Computed values

Within rev-vdW-DF2, thallium(I) oxide in R-3m (remark: doubtful) is found to have an electron effective mass of 0.16 m_e. Within RPA@r²SCAN, Ir7Sn in Fm-3m (remark: doubtful: it includes the strain energy of another functional's geometry) is found to have a formation energy of -0.04 eV/atom. Within HSE06, CuMn2InS4 in I-42m is found to have an electron effective mass of 0.29 m_e. Within SOGGA11, Hf2SiNi4Ge4 in Immm is found to have a density of states within about 0.4 eV of the Fermi level of 0.457 states/eV per atom. ZrNbGe in P4/nmm was studied in MACE-MPA-0 (machine-learned potential), where its elastic constant C44 equals 87.79 GPa and its Poisson's ratio (Hill average) equals 0.325. CoPt3 in Cmmm was studied in PBEsol, where its bulk modulus equals 270 GPa. Y2Ga4ScAlN8 in Amm2 was studied in HSE06, where its onset of strong absorption (10 per μm) equals 4.241 eV, its reflectance at 589 nm equals 16.62 %, its refractive index at 589 nm equals 2.377, its extinction coefficient at 589 nm equals 0.000, its refractive index at 193 nm equals 2.708 and its extinction coefficient at 193 nm equals 1.541. Within EAM (force field), TiCo2CuAl2 in Amm2 (remark: doubtful: it relaxed to a cell whose proportions differ from the given one's by over 8%) is found to have a lowest optical phonon at the zone centre (negative if imaginary) of -85.17 cm⁻¹. Within PBEsol, TaIr7 in Fm-3m is found to have a formation energy of -0.30 eV/atom. InGa5P2Sb4 in P3m1 (-0.75% biaxial strain in the (0001) plane) was studied in r2SCAN, where its volume equals 26.6 Å³/atom. Ga4Al3InAs6Sb2 in Cm (+2.4% uniaxial strain along [100]) was studied in PBEsol (remark: doubtful: the gap is so narrow that the bands may be inverted), where its hole mass (harmonic mean over directions) equals 0.307 m_e. Within HSE06, Rb2Li4UO6 in P-3m1 (remark: doubtful) is found to have an electron effective mass of 3.57 m_e. beta-cristobalite-type germanium dioxide in I-42d was studied in HSE06, where its calculated band gap equals 5.81 eV. In experiments on GeO2 (rutile, P42/mnm), the optical gap is 5.35 eV (direct-allowed transition). Within evGW0@r²SCAN, W2MoSe3STe2 in P1 (P1 order with 46% unlike pairs) is found to have a calculated band gap of 1.32 eV. Within HSE06, Gd2B3C2 in Cmmm (+1.5% uniaxial strain along [001], other dimensions held) is found to have a magnetic moment of 2.06 μB/atom. Within HISS, Y2RePt3Si4 in P-4m2 (+4.5% biaxial strain in the (001) plane, other dimensions held) is found to have a density of states within about 0.2 eV of the Fermi level of 0.282 states/eV per atom, an energy relative to the unstrained cell of 79.76 meV/atom and a mean in-plane stress, positive in tension of 15.19 GPa. Sc4RhAu2Ga in R-3m (at 1.5 GPa) was studied in PBEsol, where its volume equals 17.9 Å³/atom. Within r²SCAN+SOC, GeBi2S2Te2 in Pmm2 is found to have a calculated band gap of 0.00 eV. Ba2SrO3 in Immm (Immm order) was studied in rigid-ion Morse (force field), where its volume equals 19.5 Å³/atom. Within HSE06, ThSi2-type YSi2 in I41/amd (+0.5% biaxial strain in the (110) plane) is found to have a volume of 19.2 Å³/atom. When unstrained YSi2 (P6/mmm) is measured, the volume is 17.53 Å³/atom (diffraction). Sn2CuIn2 in C2/m was studied in LDA (remark: doubtful), where its density of states within about 0.2 eV of the Fermi level equals 0.381 states/eV per atom. Hf2CrIr2CuGa2 in P-4m2 was studied in MACE-MPA-0 (machine-learned potential), where its shear modulus (Hill average) equals 28.89 GPa, its Young's modulus (Hill average) equals 82.29 GPa, its elastic constant C11 equals 267.8 GPa, its elastic constant C12 equals 103.7 GPa, its elastic constant C13 equals 166.3 GPa and its elastic constant C33 equals 215.2 GPa. Within MACE-MPA-0 (machine-learned potential), FeCoMn in Pnma (+2% uniaxial strain along [010]) is found to have a volume of 10.9 Å³/atom. Within PBEsol, Hf4Ag3AuCu16 in P-43m (at 3 GPa) is found to have a density of states within about 0.4 eV of the Fermi level of 0.433 states/eV per atom.